At the DFT-r2SCAN level, Mn7Fe2O6 (No. 12) shows a magnetic moment of 2.1 μB per atom.
At the PBE0 level, lithium perrhenate (No. 110) shows a computed bandgap of 6.8 eV.
At the DFT-PBEsol level, Sr2Ag2PSb (No. 187) (+4.5% biaxial strain in the (10-10) plane) shows a volume per atom of 27 Å³/atom.
According to DFT-r2SCAN, LaNiSn2 (No. 63) has a volume per atom of 24 Å³/atom.
At the MACE-MPA-0 (machine-learned potential) level, KMgBiI6 (No. 149) shows a bulk modulus B of 9 GPa.
At the DFT-r2SCAN level, Ba2Na2Te2Se (No. 12) shows a formation energy per atom of -1.7 eV atom⁻¹.
At the DFT-HSE06 level, MoWN4 (No. 187) (+3% biaxial strain in the (11-20) plane) shows an out-of-plane strain ε⊥ for the (11-20) orientation of -1.692 %.
According to DFT-PBEsol, NaAlW2O8 (P-3m1) has a bulk modulus B of 55 GPa.
At the DFT-PBEsol level, FeRh3Al2 (No. 123) (-0.8% biaxial strain in the (001) plane) shows an average DOS within approximately ±0.2 eV of the Fermi level of 0.492 states/eV per atom, a spin polarization ratio near the Fermi energy of -64.45 %, a maximum site-projected spin moment of 3.098 μ_B, an E_MCA (positive: easy axis, negative: easy plane) of 0.006 meV/atom, a uniaxial magnetocrystalline anisotropy constant Ku (positive for easy axis) of 0.073 MJ/m³ and an element-resolved orbital moment for the most magnetic element of 0.050 μ_B.
As measured, Bi2S3 (Pnma) has an electron mass of 0.76 m_e (polycrystal, 3.4e+19 carriers per cm³, 295 K). According to DFT-PBEsol, Bi2S3 (P31c) (+1.6% biaxial strain in the (0001) plane, other dimensions held) has a conduction-band effective mass of 0.23 m₀.
According to DFT-PBEsol, AlB2-type niobium diboride (+1.5% shear strain between [11-20] and [0001]) has a 589 nm reflectivity of 68.82 %, a real refractive index (589 nm) of 2.021, an optical extinction coefficient at a wavelength of 589 nm of 4.100, a real refractive index (193 nm) of 2.458 and an optical extinction coefficient at a wavelength of 193 nm of 2.049.
At the DFT-PBEsol level, Ca2RhZnO6 (C2/m) (at 10 GPa) (remark: doubtful: two programs disagree under PBEsol) shows an average DOS within approximately ±0.2 eV of the Fermi level of 0.482 states/eV per atom and a maximum site-projected spin moment of 1.110 μ_B.
Measurements on MgO (Fm-3m) at ambient pressure find a volume of 9.33 Å³/atom (298 K, diffraction). At the AFQMC level, MgO (Pm-3m) (at 8 GPa) shows a volume per atom of 9 Å³/atom.
At the DFT-PBEsol level, tungsten disilicide (No. 62) shows an average DOS within approximately ±0.4 eV of the Fermi level of 0.105 states/eV per atom.
At the DFT-PBEsol level, Eu4Sn3S2Te5 (No. 8) shows a maximum site-projected spin moment of 6.607 μ_B.
According to BEEF-vdW, Li4Sr4As3P (No. 6) (at 3 GPa) has a hole effective mass mh* harmonically averaged over directions of 0.339 m₀.